DFT results

Q: What does r²SCAN give for CdSiAsN (I2₁2₁2₁, orthorhombic)?
A: The atomic volume is 18 A^3/atom.

Q: What does r²SCAN give for FeGe2 (P4/mmm) (spins alternating (110) planes)?
A: The atomic volume is 15 A^3/atom.

Q: What does HISS give for NaBiTi₂O₆ (NBT) (C2/m, monoclinic)?
A: The atomic volume is 15 A^3/atom.

Q: What does PET-OMAD-S+D3(BJ) (machine-learned potential) give for Bi4SSe3Te2 (R3m)?
A: The atomic volume is 28 A^3/atom.

Q: What does r²SCAN+D3(BJ) give for BaP₂O₄H₄ (Ccce, orthorhombic) (under uniaxial strain of -0.5% in the [001] direction)?
A: The atomic volume is 13 A^3/atom.
In experiments on unstrained BaP2O4H4 (Ccce), the volume is 13.64 Å³/atom (296 K, diffraction).

Q: What does r²SCAN give for TaW7 (P4/mmm) (+2% biaxial strain in the (100) plane)?
A: The atomic volume is 17 A^3/atom.

Q: What does HSE give for WIrCoCu (F-43m)?
A: The atomic volume is 13 A^3/atom.

Q: What does HSEsol+SOC give for Nb6AgPd3 (Amm2)?
A: The atomic volume is 16 A^3/atom.